Formula & Space group & System & Theory & Remark & Result & lab value \\
\hline
Mo5 N6 Ti1 & P-3m1, No. 164 & - & r²SCAN+SOC & - & computed energy band gap 0.00 eV & - \\
Co1 Cu1 & P-6m2, No. 187 & - & PBE & - & net magnetization 0.77 μB/atom & - \\
C5 W1 Zr4 & R-3m, No. 166 & lattice parameters set to WTi$_{4}$C$_{5}$ values & PBE & - & density of states within about 0.2 eV of the Fermi energy 0.260 states/eV per atom & - \\
Ba2 La1 O6 Sb1 & R-3, No. 148 & ε$_{biax}$ = -2% in the (0001) plane & r²SCAN & doubtful & effective mass of electrons 0.68 m0 & - \\
B2 AlCo & Pm-3m & - & optB88-vdW & - & cell volume per atom 11.5 Å3/atom & - \\
Ge1 Si3 Ta1 W1 & P4mm, No. 99 & - & PBEsol & - & cell volume per atom 14.3 Å3/atom & - \\
ordered Cd$_{0.2}$Zn$_{0.8}$S & I-4m2, No. 119 & - & HSE06 & - & computed energy band gap 2.87 eV & Cd0.2Zn0.8S (alloy, F-43m): band gap = 3.25 eV (film, 190 nm, optical absorption) \\
Cu1 O4 Sc1 Si1 & I2$_{1}$2$_{1}$2$_{1}$, No. 24 & pressure: 3 GPa & r²SCAN & - & harmonic average of the effective mass of holes over crystal directions 3.357 m0 & - \\